Calculated properties

| compound | space group | case | functional | remark | result | experiment |
|---|---|---|---|---|---|---|
| NbWMo4 intermetallic | Cmmm, No. 65 | - | HISS | without LO-TO splitting | highest-frequency Γ mode without LO–TO splitting 307 1/cm | - |
| Ga4S4SeTe | C2/m, No. 12 | pressurized to 6 GPa | HSE | - | theoretical band gap 0.00 eV | - |
| Cd6Se5Te3Zn2 | P3m1, No. 156 | - | HSE | - | cell parameter a 4.374 angstrom; cell parameter along the c axis 28.74 angstrom; ρ 5.519 g/cm³; mean NN distance 2.633 angstrom; minimum distance from Se to its nearest neighbors 2.469 angstrom; maximum first-shell bond length around selenium 2.673 angstrom | - |
| cesium silver oxide CsAgO2 | Pmmm, No. 47 | - | PBEsol+D3(BJ) | doubtful | hole effective mass (harmonic mean over directions) 1.929 m0 | - |
| Ti3Sn intermetallic | Pm-3m, No. 221 | cell parameters taken from Sc3Sn | r2SCAN+SOC | - | net spin moment 1.26 Bohr magnetons per atom | - |
| Re3S6Se4W2 | Cm, No. 8 | pressurized to 2 GPa | LAK | - | density of states N(E) averaged over approximately E_F ± 0.4 eV 0.289 states/eV per atom | - |
| orthorhombic lanthanum tantalate | - | uniaxial strain ∥ [100]: +3% | r²SCAN | doubtful | hole effective mass (harmonic mean over directions) 2.575 m0 | - |
| SnZn3 intermetallic | Pm-3m, No. 221 | - | RPA@PBEsol | doubtful: it includes the strain energy of another functional's geometry | E_form 0.11 eV/atom | - |
| zirconium triselenide | P2_1/m, No. 11 | (001) in-plane biaxial strain of +2% | rev-vdW-DF2 | - | median optical excitation energy 3.565 eV; E_strain 6.667 meV per atom; average in-plane stress (tensile positive) 2.216 GPa | - |
| O6Si2SrZn | R-3, No. 148 | cell parameters taken from SrZnC2O6 | PBEsol+D3 | - | hole effective mass (harmonic mean over directions) 1.701 m0 | - |
| TaPt intermetallic | Pm-3m, No. 221 | - | MACE-MPA-0 (machine-learned potential) | - | cell volume per atom 17.1 Å^3/atom | - |
| triiron tetraselenide | P6_3/m, No. 176 | - | PET-OMat-S (machine-learned potential) | - | G_Hill 28.76 GPa; E_Hill 68.53 GPa; elastic stiffness constant C11 68.56 GPa; elastic stiffness constant C12 17.09 GPa; elastic stiffness constant C13 19.53 GPa; elastic stiffness constant C33 85.66 GPa | - |
| titanium indium nitride Ti3InN2 | P6_3/mmc, No. 194 | pressurized to 16 GPa | PET-OMAD-S (machine-learned potential) | - | cell volume per atom 11.4 Å^3/atom | - |
| Br2HK | R-3m, No. 166 | - | HSE | - | theoretical band gap 5.60 eV | - |
| scandium copper silicide Sc3Cu4Si4 | Immm, No. 71 | - | r²SCAN | - | cell volume per atom 15.0 Å^3/atom | - |
| hafnium platinum oxide HfPtO4 | C2/m, No. 12 | - | vdW-DF-cx | doubtful: it includes the strain energy of another functional's geometry | energy relative to the I41md phase 152.4 meV per atom | - |
| MnRu5Sn6 intermetallic | C2/m, No. 12 | - | r2SCAN+rVV10 | - | theoretical band gap 0.00 eV | - |
| BCuS2 | P2_1, No. 4 | uniaxial strain ∥ [001]: -0.75% | v2-sregTM | - | theoretical band gap 1.24 eV | unstrained BCuS2 (I-42d): band gap 3.61 eV (powder, UV-Vis diffuse reflectance) |
| TiFe2In | P4/mmm | - | r2SCAN+SOC | doubtful | density of states N(E) averaged over approximately E_F ± 0.2 eV 0.765 states/eV per atom; maximum spin magnetic moment on a single atom 2.140 Bohr magnetons; maximum absolute site-resolved orbital moment m_orb 0.082 Bohr magnetons | - |
| C3N4Zr7 | R-3m, No. 166 | - | PET-MAD-S 1.6 (machine-learned potential) | - | cell volume per atom 12.6 Å^3/atom | - |
| YNb2Al4 intermetallic | I4/mmm, No. 139 | - | HSE | - | cell volume per atom 18.5 Å^3/atom | - |
| KAg3ZrSe2S2 | Cmm2 | - | r²SCAN | - | cell volume per atom 27.9 Å^3/atom | - |
| AsLaSb | P4/nmm, No. 129 | - | PET-OMat-S (machine-learned potential) | - | E_form -0.90 eV/atom | - |
| Ti3Mo4 intermetallic | I4/mmm, No. 139 | - | PET-MAD-S 1.6 (machine-learned potential) | - | cell volume per atom 16.2 Å^3/atom | - |